Simulation summary

Task: estimate the bond-order (force field) result for cadmoselite (cadmium selenide) (under uniaxial strain of +3% in the [0001] direction, other dimensions fixed) (remark: without LO-TO splitting).
Answer: ω_max(Γ) 219 cm-1

Task: estimate the DFT-PBEsol result for a 2D sheet of SnSeTe.
Answer: DOS within ~0.2 eV of EF 0.400 states/eV per atom

Task: estimate the DFT-PBE result for TaNbAsP in No. 44 ((100) in-plane biaxial strain of +0.5%).
Answer: Fermi velocity averaged over the Fermi surface 3.482 10⁵ m/s, strain-induced change in total energy 0.694 meV atom⁻¹ and mean biaxial stress (tension positive) 1.476 GPa

Q: What does DFT-PBE give for AgCuAl2S4 in I-4?
A: The ΘD (elastic) is 335.7 K.

Q: What does rigid-ion Morse (force field) give for SnGe2O6 in C2?
A: The K0 is 9 GPa.

Q: What does DFT-PBE give for magnesite (magnesium carbonate)?
A: The D_calc is 2.905 g/cm^3, the mean nearest-neighbour (NN) spacing is 1.462 Å, the lattice parameter a is 4.686 Å, the lattice parameter c is 15.21 Å and the mean bond length between the Mg site and its 6 nearest neighbours is 2.129 Å.
As measured, it has a density of 2958 kg/m³ (trigonal, 298 K) and a = 4.633, c = 15.016 Å (magnesite).

Task: estimate the DFT-PBE result for alpha-tantalum metal.
Answer: cell volume per atom 18.3 A^3/atom
Measurements on it find a volume of 18.06 Å³/atom (diffraction).

Q: What does WC give for LiNbO3-type manganese metastannate?
A: The calculated electronic band gap is 0.00 eV.

Q: What does DFT (LDA) give for Ge2SbAlS5 in No. 156?
A: The calculated min. direct gap is 0.600 eV.

Task: estimate the RPBE result for rocksalt zirconium mononitride in No. 225.
Answer: cell volume per atom 12.3 A^3/atom
In experiments on it, the volume is 11.99 Å³/atom (diffraction).

Task: estimate the PET-MAD-S 1.6 (machine-learned potential) result for HfTi3Si4 in No. 47 ((010) in-plane biaxial strain of +0.5%).
Answer: strain-induced change in total energy 0.400 meV atom⁻¹ and mean biaxial stress (tension positive) 0.833 GPa

Task: estimate the DFT (r2SCAN) result for a 2D sheet of WSeTe.
Answer: mean 2D Young's modulus 107.1 N/m

Q: What does DFT (r2SCAN) give for tin triphosphide in No. 166?
A: The DOS within ~0.2 eV of EF is 0.215 states/eV per atom.

Q: What does DFT (r2SCAN) give for RhCo in R-3m (remark: doubtful: it includes the strain energy of another functional's geometry)?
A: The enthalpy of formation is 0.05 eV atom⁻¹.

Q: What does HSE06@PBE give for SnC in P63mc?
A: The calculated electronic band gap is 1.60 eV.

Q: What does DFT-PBE give for Zr2CN in No. 123 ((001) in-plane biaxial strain of +1.2%)?
A: The cell volume per atom is 12.8 A^3/atom.

Task: estimate the AM05 result for Sc2InGaS6 in No. 164.
Answer: hole effective mass (harmonic mean over directions) 0.182 m_0

Q: What does DFT-PBEsol give for cubic perovskite SZO?
A: The calculated electronic band gap is 3.30 eV.

Task: estimate the AM05 result for CaCu2S2 in No. 139.
Answer: K0 83 GPa

Task: estimate the rev-vdW-DF2 result for galena (PbS) in Fm-3m.
Answer: calculated electronic band gap 0.40 eV
Measurements on PbS (Fm-3m) find a band gap of 0.42 eV (NaCl type).

Task: estimate the RPBE result for Zn4AlVO8 in No. 10.
Answer: enthalpy of formation -1.77 eV atom⁻¹

Q: What does SCAN give for tungsten carbide in No. 186?
A: The cell volume per atom is 12.5 A^3/atom.
Measurements on WC (P-6m2) find a volume of 10.38 Å³/atom (300 K, diffraction).

Task: estimate the PBE+D3(BJ) result for CuC5N3H4S in No. 4 ((001) in-plane biaxial strain of +1%).
Answer: electron effective mass m* 5.14 m_0

Q: What does MACE-MPA-0 (machine-learned potential) give for TiHf3C3N in No. 160?
A: The Hill-averaged shear modulus GH is 188.4 GPa, the polycrystalline Young's modulus (Hill) is 458.7 GPa, the stiffness matrix element C11 is 535.0 GPa, the stiffness matrix element C12 is 147.5 GPa, the stiffness matrix element C13 is 139.5 GPa and the stiffness matrix element C33 is 510.5 GPa.